Simulation summary

We ran r2SCAN+D4 on Al3BN4 (P-43m) (at 1.5 GPa) (remark: without LO-TO splitting) and found that its ω_max(Γ) is 796 cm^-1.
When Ti6ZnAl (No. 200) is calculated with HSE (remark: without LO-TO splitting), the ω_max(Γ) is 352 cm^-1.
When Al3AsSb2 (No. 119) (uniaxially strained by +3% along [001]) is calculated with r²SCAN (remark: without LO-TO splitting), the ω_max(Γ) is 357 cm^-1.
We ran PET-OMAD-S (machine-learned potential) on InGaTe (P3m1) (-1% uniaxial strain along [0001]) (remark: without LO-TO splitting) and found that its ω_max(Γ) is 134 cm^-1.
When NbAuIn2 (No. 123) is calculated with MACE-MPA-0 (machine-learned potential) (remark: without LO-TO splitting), the ω_max(Γ) is 186 cm^-1.
When cubic diamond (C) is calculated with r²SCAN (remark: without LO-TO splitting), the ω_max(Γ) is 1323 cm^-1. When it is measured, the highest zone-centre phonon is 1333 cm⁻¹ (diamond, single crystal, confocal micro-Raman).
When BaBi (P-62m) is calculated with PET-OMat-S (machine-learned potential) (remark: without LO-TO splitting), the ω_max(Γ) is 99 cm^-1.
We ran GGA-PBEsol on Sr2CuZnN (No. 123) (remark: without LO-TO splitting) and found that its ω_max(Γ) is 641 cm^-1.